formula, space group, system, functional, remark, result, measured
GaLi2Rh, F-43m, -, optB88-vdW, -, N(E) within ~0.2 eV of E_F 0.340 states/eV per atom; average Fermi velocity 7.546 10⁵ m/s, -
MnSe, F-43m, no spin, r2SCAN, doubtful, N(E) within ~0.4 eV of E_F 0.935 states/eV per atom, -
CdBrI, -, "sheet, -0.8% biaxial strain in its plane", PBEsol, -, average nearest-neighbor distance 2.847 Å; thickness t measured between outermost atomic centres 3.287 Å; minimum first-shell distance around I 2.942 Å; longest I–X distance (X = first-shell neighbor) 2.942 Å, -
Mo2S3Se, P21/m, "+1.5% uniaxial strain along [010], other dimensions held", PBE0@PBE, -, computed smallest direct gap 2.521 eV, -
Co10La2Ni6Zr, R3m, -, PBE, -, atomic volume 14 Å3/atom, -
WNi2Al, Fm-3m, -, PET-OMat-S (machine-learned potential), -, atomic volume 13 Å3/atom, -
Cl3Y2, C2/m, "+3.6% biaxial strain in the (001) plane, other dimensions held", HSE06@PBE, -, computed smallest direct gap 1.340 eV, "Cl3Y2 (C2/m): optical gap 1.14 eV (at room temperature, from optical reflectance, on a pressed powder)"
GaInO6Sc2, R3, +1% biaxial strain in the (0001) plane, MACE-MPA-0 (machine-learned potential), -, atomic volume 12 Å3/atom, -
TaNbP2, P3m1, -, r2SCAN, -, N(E) within ~0.4 eV of E_F 0.638 states/eV per atom, -
SrCa3Mn4O12, Pm, -, r2SCAN, -, maximum spin magnetic moment on a single atom 2.880 μ_B, -
Ni10Si3Zn3, Amm2, "+1.5% biaxial strain in the (010) plane, other dimensions held", PBEsol, -, average nearest-neighbor distance 2.365 Å; minimum first-shell distance around Ni 2.295 Å; longest Ni–X distance (X = first-shell neighbor) 2.750 Å, -
zincblende BeO, -, -, PBE, -, atomic volume 7 Å3/atom, BeO (P63mc): volume 6.90 Å³/atom (diffraction)
Al3Co, Pm-3m, -, PBEsol, -, lattice parameter a 3.763 Å; ρ_calc 4.360 g cm⁻³; average nearest-neighbor distance 2.661 Å; minimum first-shell distance around Co 2.661 Å; longest Co–X distance (X = first-shell neighbor) 2.661 Å, -
Pd3Cu, Cmmm, "+1.6% biaxial strain in the (001) plane, other dimensions held", PBEsol, -, N(E) within ~0.2 eV of E_F 1.153 states/eV per atom; average Fermi velocity 3.249 10⁵ m/s; mean in-plane stress σ_∥ (positive = tensile) 6.425 GPa, -
FeGa3, P42/mnm, -, r2SCAN, -, lattice parameter a 6.186 Å; lattice constant c 6.489 Å; ρ_calc 7.089 g cm⁻³; average nearest-neighbor distance 2.352 Å; minimum first-shell distance around Fe 2.333 Å; longest Fe–X distance (X = first-shell neighbor) 2.747 Å, "a = 6.267, c = 6.56 Å (tetragonal, powder XRD)"
CuGd2O4, I4/mmm, -, PBE, -, lattice parameter a 3.912 Å; lattice constant c 11.97 Å; ρ_calc 8.011 g cm⁻³; average nearest-neighbor distance 2.146 Å; minimum first-shell distance around Cu 1.956 Å; longest Cu–X distance (X = first-shell neighbor) 1.956 Å, "a = 3.892, c = 11.878 Å (295 K, X-ray diffraction)"